Computed values

compound & space group & case & theory & remark & result & expt. \\
\hline
Pb4ZnS4Te & Imm2 & - & GAM & - & atomic volume 35.8 Å³/atom & - \\
HfTiSi2O8 & I-4m2 & - & DFT (PBEsol) & without LO-TO splitting & highest optical phonon frequency at Γ 1050 cm-1 & - \\
NaCdPO4 & I-4 & +3% biaxial strain parallel to (100), zero out-of-plane strain & HLE16 & - & average high-frequency dielectric constant 2.122; n_∞ (orientational average) 1.457 & - \\
LiAgS & Cmme & - & HSE06+BSE & - & n at 589 nm including e–h interaction 2.671 & - \\
MgCdZn3Se5 & Imm2 & - & MACE-MPA-0 (machine-learned potential) & - & bulk modulus B 50 GPa & - \\
CsBr3 & R-3m & - & r2SCAN+rVV10+SOC & - & enthalpy of formation -1.33 eV atom⁻¹ & CsBr3 (Pnma): formation enthalpy = -432.6 kJ/mol, or -1.121 eV/atom (298.15 K, National Bureau of Standards evaluation of measurements) \\
Ca3ZnAl3Ge2 & P-62m & - & HSE06 hybrid DFT & doubtful: it includes the strain energy of another functional's geometry & enthalpy of formation -0.46 eV atom⁻¹ & - \\
Ba3SrCaO5 & Cm & - & vdW-DF3-opt2 & doubtful: the cell and its end members may not have kept one structure & ΔE_mix vs. I4/m Sr4CaO5 and I4/m Ba4CaO5 16.57 meV per atom & - \\
ZnZr & P-3m1 & constrained to the MgZr lattice & r2SCAN meta-GGA & - & average nearest-neighbor distance ⟨d_NN⟩ 3.170 angstrom; ⟨d_NN⟩ (Zn site, 12-fold coordination) 3.193 angstrom & - \\
Ag5In & R32 & - & PET-MAD-S 1.6 (machine-learned potential) & - & bulk modulus B 78 GPa & - \\
HgGeF6 & R-3 & - & RPA@r2SCAN & - & enthalpy of formation -2.18 eV atom⁻¹ & - \\
Y4RuNi3 & P4/mmm & - & r2SCAN+rVV10 & - & electronic density of states near the Fermi level (within about 0.2 eV) 0.517 states/eV per atom & - \\
LiCuAl2SeTe3 & P1 & - & CAM-B3LYP & - & Hill shear modulus 23.89 GPa; modulus of elasticity (Hill average) 60.48 GPa; highest Γ-point phonon frequency of the simulation cell 359.9 cm-1; ΔE_mix vs. C2 Cu2Al2SeTe3 and C2 Li2Al2SeTe3 4.889 meV per atom; Poisson's ratio (Voigt–Reuss–Hill average) 0.266; longitudinal wave velocity of the polycrystalline aggregate 4.093 km/s & - \\
rock-salt SiC & - & - & DFT (PBEsol) & - & enthalpy of formation 0.38 eV atom⁻¹ & SiC (3C, F-43m): formation enthalpy = -62.7 kJ/mol (298 K) \\
BaLa2Se4 & Fd-3m & - & DFT (PBEsol) & - & wavenumber of the lowest-lying optical phonon at the Brillouin zone centre (negative if imaginary) 33.94 cm-1; average high-frequency dielectric constant 5.501; n_∞ (orientational average) 2.345; Δn (n_e − n_o) 0.000 & - \\
PtNi2Ga & P4/mmm & - & PET-OMat-S (machine-learned potential) & - & atomic volume 12.8 Å³/atom & - \\
beta-TeO3 & - & pressurized to 4 GPa & PET-OMat-S+D3(BJ) (machine-learned potential) & - & average lattice thermal conductivity at 300 K 54.95 W/mK; in-plane (⊥ c) lattice thermal conductivity at 300 K 47.54 W/mK; c-axis κ_lat at 300 K 69.78 W/mK; isotopically pure lattice thermal conductivity κ_pure at 300 K, averaged over x, y and z 57.05 W/mK & - \\
Ag3VTe4 & P-43m & - & DFT-LDA & without LO-TO splitting & highest optical phonon frequency at Γ 259 cm-1 & - \\
LaAgMg4In & P4/mmm & - & DFT (PBEsol) & - & enthalpy of formation -0.22 eV atom⁻¹ & - \\
MgCaTe2 & P4/mmm & - & M11 & - & theoretical E_g (direct) 6.117 eV & - \\
MgAl2O4 spinel & Fd-3m & (111) biaxial strain, ε = -2.4% & HSE06 hybrid DFT & - & theoretical E_g (direct) 7.462 eV & - \\
MoNi5 & Cmmm & at 4 GPa & HSE06 hybrid DFT & without LO-TO splitting & highest optical phonon frequency at Γ 284 cm-1 & - \\
Hf3Te & Pm-3m & - & r2SCAN+SOC & - & electronic density of states near the Fermi level (within about 0.2 eV) 0.923 states/eV per atom; average Fermi velocity 3.633 10⁵ m/s & - \\
YRu2GeSi & I4mm & - & PBEsol+DMFT & - & largest screened d-shell local moment in the paramagnetic phase 0.051 μ_B; max. d-shell μ_inst 1.436 μ_B; mass enhancement m*/m 1.086 & - \\
ScInSe3 & P21/m & - & WC & - & theoretical electronic band gap 1.01 eV & - \\
chalcopyrite AuInTe2 & - & constrained to the AgInTe2 lattice & r2SCAN meta-GGA & - & average nearest-neighbor distance ⟨d_NN⟩ 2.786 angstrom; ⟨d_NN⟩ (Au site, 4-fold coordination) 2.763 angstrom & - \\
LaInSe2 & P21 & - & DFT (PBEsol) & doubtful: it relaxed to a cell whose proportions differ from the given one's by over 8%; without LO-TO splitting & highest optical phonon frequency at Γ 196 cm-1 & - \\
RbIrS2 & R-3m & - & HSE06 hybrid DFT & - & theoretical E_g (direct) 2.495 eV & - \\
SrZn2SnSi & I4mm & constrained to the SrZn2GaSi lattice & DFT-LDA & - & electronic density of states near the Fermi level (within about 0.2 eV) 0.280 states/eV per atom & - \\
SrBi2O6 & P-31m & +1.5% biaxial strain in the (10-10) plane & DFT (PBEsol) & - & wavenumber of the lowest-lying optical phonon at the Brillouin zone centre (negative if imaginary) 82.08 cm-1 & - \\
CaHOF & R3m & -0.8% biaxial strain in the (0001) plane & SevenNet-l3i5 (machine-learned potential) & - & atomic volume 13.8 Å³/atom & - \\
Mg2Pd & I4/mmm & - & DFT (PBEsol) & - & bulk resistivity at room temperature 5.3 uOhm cm & - \\